Sr4Ba2N3H3 [C2/m] ((010) biaxial strain, ε = +0.5%) was studied in r2SCAN, where its mean electron effective mass equals 0.59 electron masses.
Within PBEsol, Ti8V [I4/mmm] is found to have a volume of 16.1 Å³ per atom.
Within PBEsol, arsenopyrite-type IrN2 (ε_[010] = +0.5%, uniaxial) is found to have a mean electron effective mass of 1.41 electron masses.
C12H4I4Se2S4 [P-1] was studied in r2SCAN+rVV10, where its longest distance from S to its first shell of neighbours equals 1.722 Å.
Within SevenNet-l3i5 (machine-learned potential), SrIn2SnO6 [R-3] is found to have a formation energy of -1.87 eV per atom.
Within PBEsol+D3(BJ), Al3InS4 [P6_3mc] is found to have a hole mass (harmonic mean over directions) of 0.515 m_e.
Within PBEsol, CuCrO4 [Cmcm] (+1.6% uniaxial strain along [100], other dimensions held) is found to have a spin polarisation near the Fermi level of -49.08 %, a largest spin moment on one atom of 0.572 μB, an energy relative to the unstrained cell of 1.371 meV/atom and a uniaxial stress, positive in tension of 3.089 GPa.
ReCl6 [P-31m] was studied in r2SCAN, where its net magnetic moment equals 0.14 μB per atom.
Within HSE06, Fe3MnN4 [Pc] is found to have a calculated band gap of 0.00 eV.
SnGe4S5 [C2/m] was studied in SevenNet-l3i5 (machine-learned potential), where its formation energy equals -0.23 eV per atom.
MoP [P6_3/mmc] ((0001) biaxial strain, ε = -1%) was studied in r2SCAN (remark: without LO-TO splitting), where its highest zone-center phonon frequency equals 465 cm⁻¹. In the lab, unstrained MoP (P-6m2) shows a highest zone-centre phonon of 409 cm⁻¹ (single crystal, Raman at room temperature).
Cu3Co [Cmcm] (++−− spin pattern) was studied in r2SCAN, where its density of states within about 0.4 eV of the Fermi level equals 0.541 states/eV per atom and its largest spin moment on one atom equals 1.795 μB.
MnFe2PtNi4 [P4/mmm] was studied in mBEEF, where its net magnetic moment equals 1.60 μB per atom.
Within TPSSh, HgCdBe6Se8 [F-43m] (lattice parameters set to Be6CdHgS8 values) is found to have an onset of strong absorption (10 per μm) of 3.823 eV, a reflectance at 589 nm of 20.40 %, a refractive index at 589 nm of 2.647, an extinction coefficient at 589 nm of 0.000, a refractive index at 193 nm of 3.671 and an extinction coefficient at 193 nm of 1.484.
Within PBEsol, Ge2MgSSe2 [P-3m1] is found to have a density of 4.855 g/cm³, a mean distance to the nearest neighbour of 2.708 Å, a lattice constant a of 3.882 Å, a lattice constant c of 9.424 Å and a mean distance from the Ge site to its 6 nearest neighbours of 2.742 Å.
CH4N2Se [P-421m] was studied in r2SCAN+D4, where its calculated smallest direct gap equals 3.928 eV.